Calculated properties

| formula | space group | system | functional | result | expt. |
|---|---|---|---|---|---|
| CuSbCl4 | No. 12 | - | PBE+D3(BJ) | atomic volume 24.7 Å³ per atom | - |
| Mg2SnSiO6 | No. 9 | - | MACE-MPA-0 (machine-learned potential) | bulk modulus B_0 83 GPa | - |
| wurtzite InP | - | - | GGA-PBE | a 4.208 angstrom; lattice parameter c 6.904 angstrom; mass per unit volume 4.572 g/cm3; average nearest-neighbor distance ⟨d_NN⟩ 2.579 angstrom | InP (P63mc): a = 4.142, c = 6.801 Å (nanostructure, X-ray diffraction); InP (cubic -43m, F-43m): density = 4.787 g/cm³ |
| In2GeSiO7 | Cm | +1.5% uniaxial strain along [100], other dimensions held | SevenNet-l3i5+D3(BJ) (machine-learned potential) | strain energy E_s 1.617 meV per atom; tension-positive uniaxial stress 2.758 GPa | - |
| Ti6GaAs | No. 187 | +1% (0001) biaxial strain | GGA-PBEsol | electronic density of states near the Fermi level (within about 0.2 eV) 0.900 states/eV per atom; strain energy E_s 1.697 meV per atom; average in-plane stress (σ_xx + σ_yy)/2 (tensile > 0) 2.462 GPa | - |
| EuGe2 | P6/mmm | +3% biaxial strain in the (0001) plane, other dimensions held | LDA | magnetic moment 2.28 Bohr magnetons per atom | - |
| Li2BiNbO6 | No. 146 | - | RPBE | m_e* 0.78 m_e | - |
| BaCaNb2O6 | No. 225 | - | WC | electronic density of states near the Fermi level (within about 0.2 eV) 0.251 states/eV per atom | - |
| Zn5S4Se | I-4m2 | +2.4% biaxial strain in the (001) plane | LDA | hole effective mass (harmonic mean over directions) 0.317 m_e | - |
| Ta2W3CN4 | No. 187 | - | r²SCAN | electronic density of states near the Fermi level (within about 0.2 eV) 0.364 states/eV per atom | - |
| LaYCr2O6 | No. 123 | in the LaYTi2O6 lattice | GGA-PBE | largest single-site spin moment (m_max) 2.664 μB | - |
| InCr3O4Cl4 | - | two-dimensional crystal, -1.5% in-plane biaxial strain | GGA-PBEsol | hole effective mass (harmonic mean over directions) 0.757 m_e; largest single-site spin moment (m_max) 2.835 μB; strain energy E_s 5.261 meV per atom; avg. in-plane σ_2D (tension > 0) -2.506 N/m | - |